[PBEsol] Zn2TeSe in Pmc21, orthorhombic: effective mass of electrons = 0.09 m0
[DD-RSH-CAM] fergusonite lanthanum orthoniobate, Ni_{Nb}, 1-in-4 replacement: computed energy separation between the highest filled and lowest empty states = 1.340 eV, net μ_spin per cell = 5 μ_B, largest local magnetic moment (spin contribution) = 2.353 μ_B
[HISS] Cs4RuO4 in C2/m, monoclinic, (010) slab, 6.6 Å thick film: computed energy band gap = 1.72 eV
[WC] BeHg3Se2Te2 in Pmm2, orthorhombic, neutral Hg_{Te} (next to 4 Hg), calculated in a cell of 32 atoms: computed largest spacing between adjacent energy levels near the Fermi level = 0.403 eV, computed energy separation between the highest filled and lowest empty states = 0.403 eV
[DD-RSH-CAM] Lu2TiSiO7 in Cm, monoclinic, S_{O} (site 3 of 5), 1-in-21 replacement: computed largest spacing between adjacent energy levels near the Fermi level = 6.112 eV, computed energy separation between the highest filled and lowest empty states = 6.112 eV
[r2SCAN+rVV10+SOC] orthorhombic Pt3Si, Sn_{Si}, 1-in-8 replacement (remark: doubtful: it includes the strain energy of another functional's geometry): substitutional energy = 1.36 eV
[r2SCAN] LaRhPdSi2 in I-4m2, tetragonal, neutral V_{Pd}, relative to the pure elements, supercell of 25 atoms: formation energy = 2.06 eV
[PBEsol] Heusler MgNi2In, (110) slab, 4.3 Å thick film: specific surface energy = 1.20 J/m^2
[r2SCAN] tetragonal strontium hafnium oxide, W_{Hf}, 1-in-6 replacement (remark: doubtful): largest local magnetic moment (spin contribution) = 0.998 μ_B
[HSE06] ZrNH in F-43m, (110) surface, 8.8 Å film: conduction band minimum below the vacuum level = 2.60 eV
[r2SCAN] Sr3La3ScSe8 in R-3m, rhombohedral, neutral V_{Se} (5-fold site), relative to the pure elements, supercell of 30 atoms: formation energy = 5.06 eV
[vdW-DF] Mg2Sc2Ir4B in I4/mmm, tetragonal, Sn_{Mg}, 1-in-8 replacement: density of states within about 0.4 eV of the Fermi energy = 0.295 states/eV per atom
[PBEsol] NiV2O6 (nickel(II) metavanadate) in C2/c, monoclinic: atomic volume = 12.7 Å3/atom [measured: NiV2O6 (P-1): volume = 10.88 Å³/atom (diffraction)]
[r2SCAN] HfZrSbAs in P-3m1, trigonal, (11-20) slab, 7.7 Å thick film: specific surface energy = 1.45 J/m^2
[r2SCAN] Sr2IrAuC in P4/mmm, Ca substituting for Sr, 1 in 12: density of states within about 0.4 eV of the Fermi energy = 0.330 states/eV per atom
[LMBJ] In2Ga3P4As in Imm2, orthorhombic: computed energy band gap = 1.81 eV
[r2SCAN+rVV10] HInO2 in P213, cubic, Pb_{In}, 1-in-8 replacement: net μ_spin per cell = 0.946 μ_B, largest local magnetic moment (spin contribution) = 0.183 μ_B
[EAM (force field)] WCo4Al in P-3m1, trigonal: lowest zone-center optical phonon frequency (negative if imaginary) = 32.24 cm^-1
[HSEsol+SOC] SrRhZn in Pnma, orthorhombic: density of states within about 0.4 eV of the Fermi energy = 0.364 states/eV per atom
[r2SCAN+rVV10] RhPdNiAl in F-43m, cubic, Zn_{Ni}, 1-in-8 replacement: density of states within about 0.4 eV of the Fermi energy = 0.617 states/eV per atom, spin polarization near EF = -60.84 %, largest local magnetic moment (spin contribution) = 0.893 μ_B
[PBEsol] Heusler Co2MnGa in Fm-3m, Ni substituting for Ga, 12.5% Ni: density of states within about 0.4 eV of the Fermi energy = 0.801 states/eV per atom, spin polarization near EF = 36.01 %, net μ_spin per cell = 34.98 μ_B, largest local magnetic moment (spin contribution) = 2.633 μ_B
[PBEsol] TiTaCu2Ge4 in P4mm, neutral Ge vacancy (next to 4 Ge, 2 Ta and 2 Ti), 32-atom cell, from the pure elements: formation energy = 1.39 eV
[sX-LDA] C3NH5Br, sheet: ionization potential = 7.54 eV
[PBEsol] Ga2Al4N5As in Cm, monoclinic, C_{N} (site 2 of 5), 1-in-10 replacement: substitutional energy = 2.25 eV